Mo2B3 (space group Imm2) / AM05 (remark: doubtful: it includes the strain energy of another functional's geometry) / enthalpy of formation -0.49 eV atom⁻¹
hexagonal InAlO2 (space group P63/mmc, hexagonal) / RPA@r²SCAN / enthalpy of formation -2.43 eV atom⁻¹
RbKPdH2 (space group I4mm) / MS2 (remark: doubtful: it includes the strain energy of another functional's geometry) / enthalpy of formation -0.21 eV atom⁻¹
triclinic Sn3SiS4Te4 (space group P1, triclinic) / r²SCAN+rVV10 / enthalpy of formation -0.32 eV atom⁻¹
orthorhombic ZnSiAs2 (space group Pna21, orthorhombic) / optB88-vdW (remark: doubtful: it includes the strain energy of another functional's geometry) / enthalpy of formation -0.12 eV atom⁻¹; vs measured: ZnSiAs2 (I-42d): formation enthalpy -92.9 kJ/mol, or -0.241 eV/atom
monoclinic In2Al4Se5S (space group Cm, monoclinic) / PET-OMat-S+D3(BJ) (machine-learned potential) / enthalpy of formation -0.62 eV atom⁻¹
monoclinic Rb4HFBr2 (space group P2/m, monoclinic) / HSE06 / enthalpy of formation -1.65 eV atom⁻¹
monoclinic Ga3Al2Bi3Sb2 (space group C2, monoclinic) / LDA / enthalpy of formation -0.06 eV atom⁻¹
rhombohedral SnSe2 (space group R-3m, rhombohedral) / RPA@r²SCAN / enthalpy of formation -0.43 eV atom⁻¹; vs measured: SnSe2 (P-3m1): formation enthalpy -120 kJ/mol (298 K, thermochemical tables)
tetragonal Hf2TaCu (space group P4/mmm, tetragonal) / optB88-vdW (remark: doubtful: it includes the strain energy of another functional's geometry) / enthalpy of formation -0.03 eV atom⁻¹
monoclinic Al3GaN3P (space group Cm, monoclinic) / r²SCAN+D3(BJ)-ATM / enthalpy of formation -0.94 eV atom⁻¹
tetragonal RbCl2 (space group I4/mmm, tetragonal) / PBEsol / enthalpy of formation -1.39 eV atom⁻¹